compound, space group, functional, remark, result, observed
CaGeO12S3, R3c, r2SCAN, -, nearest neighbours (S–O) 1.43 Å; nearest neighbours (Ge–O) 1.89 Å; nearest neighbours (Ca–O) 2.27 Å, -
Bi2HgO4, C2/m, r²SCAN+rVV10, -, hole density of states mass 2.0 m_e; effective density of valence states at 300 K 6.8e+19 per cm³; distance to the next valence band 0.37 eV, -
Ag2Mg3F8, C2/m, r2SCAN, -, mean Bader charge (Ag) 0.80 e; mean Bader charge (Mg) 1.79 e; mean Bader charge (F) -0.87 e, -
Ge8SeTe7, R3m, r²SCAN + SOC, -, valence spin splitting 170 meV; conduction spin splitting 11 meV; conduction spin splitting coefficient α 0.35 eV Å, -
ZrGa2Al3, C2/c, r2SCAN, -, unscreened plasma energy of free electrons 4.36 eV; least unscreened plasma energy over polarisations 3.81 eV; lowest plasmon 15.44 eV; sunlight absorbed by an opaque piece 35 %; daylight through a 10 nm film 12 %; width of hyperbolic range 0.00 eV, -
GeI2Sc2, R-3m, r²SCAN+rVV10, -, electron mass (in the ab plane) 0.32 m_e; electron mass (along c) 6.0 m_e, -
SrPdAl, Pbcm, r2SCAN, -, interband ε2 (0.5 eV) 58; interband ε2 (0.75 eV) 38; interband ε2 (1 eV) 29; interband ε2 (1.25 eV) 23; interband ε2 (1.5 eV) 19; interband ε2 (2 eV) 17, -
C9H7NO4Zn, C2/c, r²SCAN + SOC, -, valence spin splitting 0.00 meV; valence spin splitting coefficient α 0.00 eV Å; conduction spin splitting 0.00 meV; conduction spin splitting coefficient α 0.00 eV Å, -
AgCl2Fr, Cmcm, r²SCAN + SOC, -, r2SCAN gap with the coupling 2.80 eV, -
BiCoO6Se, P-31c, r²SCAN+U, -, field gradient Vzz (Bi) -18.5 ×10²¹ V/m²; field gradient's asymmetry (Bi) 0.00; quadrupole coupling size (Bi) 188 MHz; highest NQR line (Bi) 31.4 MHz; field gradient Vzz (Co) 0.058 ×10²¹ V/m²; field gradient's asymmetry (Co) 0.00, -
Ba6O8Zr, Fm-3m, r²SCAN shifted to the HSE06 gap, -, refractive index at long wavelengths 1.88; electronic permittivity 3.55; refractive index at 589 nm 1.92; Abbe number 31; onset of direct absorption at 1 per μm 4.18 eV; calculated onset above band gap 0.18 eV, -
BaHoIO6, P312, r2SCAN, 4f levels left out, calculated least direct gap 2.99 eV; calculated band gap with spin-orbit coupling 2.98 eV; calculated least direct gap with spin-orbit coupling 2.98 eV, -
As4HfPd4TiZr, Pm, HSE06, -, calculated band gap 0.00 eV, -
F12MnSb2, P-1, r²SCAN+U+rVV10, -, volume 13.3 Å³ per atom, volume = 14.37 Å³/atom (diffraction)
Br6Mn2V, C2/m, r²SCAN+U+rVV10, -, net magnetic moment 0.00 μB per atom, -
Ir3Mo2V, Pmmm, r2SCAN, -, nearest neighbours (Ir–Ir) 2.68 Å; nearest neighbours (V–Ir) 2.71 Å; nearest neighbours (V–Mo) 2.72 Å; nearest neighbours (Mo–Ir) 2.73 Å, -
EuPdIn2, Cmcm, r2SCAN, -, shear modulus 27.4 GPa; Young's modulus 71.8 GPa; Poisson ratio 0.31; density 8.59 g/cm³; hydrostatic bulk modulus 61.8 GPa; universal anisotropy index 0.80, -
FeGeYb, C2/m, r2SCAN, -, formation energy -0.32 eV per atom, -
Sr2ZrWO6, P-1, r²SCAN+U, -, largest spin moment within a sphere 0.89 μB, -
RbPuBrCl3, C2/m, r²SCAN+U, -, field gradient Vzz (Rb) -1.89 ×10²¹ V/m²; field gradient's asymmetry (Rb) 0.77; quadrupole coupling size (Rb) 6.11 MHz; highest NQR line (Rb) 3.34 MHz; field gradient Vzz (Br) -11.8 ×10²¹ V/m²; field gradient's asymmetry (Br) 0.66, -
Ni2Te3V, P2_1/m, r²SCAN+rVV10, -, shear modulus 20.3 GPa; Young's modulus 50.9 GPa; Poisson ratio 0.25; density 6.95 g/cm³; hydrostatic bulk modulus 30.2 GPa; universal anisotropy index 2.4, -
BeSe2Zn, Cm, r2SCAN, -, formation energy -0.88 eV per atom, -
AlBr4Hg2K, P1, r²SCAN+rVV10, -, quadrupole coupling size (Al) 1.64 MHz; highest NQR line (Al) 0.456 MHz, -
BrCaS2Sb, C2/m, r²SCAN+rVV10, -, hole density of states mass 2.6 m_e; effective density of valence states at 300 K 1e+20 per cm³; distance to the next valence band 0.25 eV, -